First-principles data

With CHGNet 0.3.0 (machine-learned potential), we obtain for SnPb3Se4 [Cmmm, no. 65] a mean atomic volume of 29.4 A^3/atom.
With HSE06@PBE, we obtain for Lu4S5O [Cm, no. 8] a calculated smallest valence-to-conduction band gap at the same k-point of 3.320 eV.
Calculations on Ga3Al2As4Sb [R3m, no. 160] ((0001) plane strained biaxially by -0.8%) with DFT (PBEsol) yield a mean atomic volume of 23.7 A^3/atom.
With MACE-MPA-0 (machine-learned potential), we obtain for SnGe2SiO8 [Pm, no. 6] (ε_[010] = -3%, uniaxial) a strain-induced change in total energy of 10.17 meV/atom and a uniaxial normal stress (compression negative) of -11.10 GPa.
Calculations on 2H-GaP with GFN1-xTB (tight binding) yield a mean atomic volume of 22.5 A^3/atom. When GaP (F-43m) is measured, the volume is 20.24 Å³/atom (diffraction).
With DFT (PBE), we obtain for Zr9Cr4Ni [P63/mmc, no. 194] a heat of formation of -0.03 eV atom⁻¹.
With DFT (PBEsol), we obtain for CaAgCoAs2 [I-4m2, no. 119] ((110) plane strained biaxially by -2.25%) (remark: not the ground state) a net spin moment of 0.15 μB/atom.
Calculations on Hf2SnO6 [P-3m1, no. 164] with PET-OMat-S (machine-learned potential) yield a mean atomic volume of 11.1 A^3/atom.
Calculations on Hf2Au [I4/mmm] (+4.5% biaxial strain in the (001) plane) with DFT (PBE) yield a lowest optical-branch frequency at the BZ center (negative for an imaginary mode) of 68.34 cm-1.
With DFT (PBEsol), we obtain for Mo3Sn [P63/mmc, no. 194] a volumetric mass density of 10.21 g/cc, an average nearest-neighbor distance ⟨d_NN⟩ of 2.722 Å, an a-axis length of 5.721 Å, a c-axis length of 4.666 Å and a mean bond length between the Mo site and its 12 nearest neighbours of 2.850 Å.
Calculations on RbLaS2 [R-3m, no. 166] ((10-10) plane strained biaxially by +2.4%) with HSE06@PBE yield a calculated band gap E_g of 3.49 eV. Experiment gives RbLaS2 (R-3m) a band gap of 3.84 eV (doped, band edge in photoluminescence excitation).
With DFT (PBE), we obtain for SnGeO4 [Cmmm, no. 65] (ε_[100] = -0.8%, uniaxial) a longest Sn–neighbour distance in the first coordination sphere of 2.104 Å and a mean transverse normal strain of 0.138 %.
With DFT (LDA), we obtain for LaScNb2O8 [C2, no. 5] a hole effective mass (harmonic mean over directions) of 1.896 m_0.
With hybrid DFT (HSE06), we obtain for Sc2H3P3O9 [P63/m, no. 176] ((0001) plane strained biaxially by -1.5%) a calculated smallest valence-to-conduction band gap at the same k-point of 6.758 eV.
With PBE+D3(BJ), we obtain for CdTe ((001) plane strained biaxially by +1.2%) a mean atomic volume of 35.1 A^3/atom. Measurements on unstrained CdTe (F-43m) find a volume of 34.01 Å³/atom (diffraction).
Calculations on Co3PtSi4 [R3, no. 146] with PET-OMat-S (machine-learned potential) (remark: without LO-TO splitting) yield an ω_max(Γ) of 394 cm-1.
Calculations on Sn5O6 [P21/c, no. 14] (ε_[001] = +2%, uniaxial) with PBE+D3(BJ) yield an a-axis length of 13.41 Å, a length of lattice vector b of 4.820 Å, a c-axis length of 5.980 Å, a volumetric mass density of 5.933 g/cc, an average nearest-neighbor distance ⟨d_NN⟩ of 2.098 Å and a minimum first-shell distance around Sn of 2.094 Å.
Calculations on Fe2PtPdNi2 [P2/m] (+0.75% shear strain between [001] and [010]) with MACE-MPA-0 (machine-learned potential) yield a strain-induced change in total energy of 0.161 meV/atom and a shearing stress of 0.516 GPa.
Calculations on CoBiSb [P21/c, no. 14] with DFT (PBE) yield a mean atomic volume of 21.9 A^3/atom.
With DFT (PBEsol), we obtain for Y2ScInN4 [Pmmm] (remark: doubtful: it includes the strain energy of another functional's geometry) a heat of formation of -1.34 eV atom⁻¹.
With revTPSS, we obtain for wurtzite CdS a heat of formation of -0.57 eV atom⁻¹. In experiments on it, the formation enthalpy is -144 kJ/mol (298 K).
With PET-OMAD-S+D3(BJ) (machine-learned potential), we obtain for Hf3ZrS3Se5 [P3m1, no. 156] ((0001) plane strained biaxially by +2.4%) a strain-induced change in total energy of 10.13 meV/atom and a mean biaxial stress (tension positive) of 3.047 GPa.
Calculations on ScAl2N3 [P3m1, no. 156] ((0001) plane strained biaxially by -1%) with PET-OMat-S (machine-learned potential) yield a mean atomic volume of 11.8 A^3/atom.
With MACE-MPA-0 (machine-learned potential), we obtain for NbWCN [Pmm2, no. 25] a mean atomic volume of 10.7 A^3/atom.
With PET-MAD-S 1.6 (machine-learned potential), we obtain for alpha-NaS (ε_[11-20] = +3%, uniaxial) a mean atomic volume of 22.6 A^3/atom. As measured, unstrained NaS (R-3m) has a volume of 26.23 Å³/atom (diffraction).
Calculations on SiWO5 [Pm, no. 6] with RPBE yield a calculated band gap E_g of 2.73 eV.
With DFT (PBE), we obtain for Ga3BSb4 [R3m] a N(E) within ~0.2 eV of E_F of 0.049 states/eV per atom.
With PET-OMat-S (machine-learned potential), we obtain for Co2SeS [P-6m2] a lowest optical-branch frequency at the BZ center (negative for an imaginary mode) of 82.47 cm-1.
With hybrid DFT (HSE06), we obtain for a two-dimensional (2D) nanosheet of Sb2Te3 a calculated smallest valence-to-conduction band gap at the same k-point of 1.229 eV.
Calculations on 3C-SiC with DFT (PBE) yield a mean atomic volume of 10.6 A^3/atom. Experimentally, it has a volume of 10.35 Å³/atom (diffraction).
With DFT (r2SCAN), we obtain for NaTi2Mn6O13 [R-3] a net spin moment of 1.14 μB/atom.
With PBE+U, we obtain for LiFeTiO4 [Imma, no. 74] a highest spin moment of any atom of 4.270 Bohr magnetons.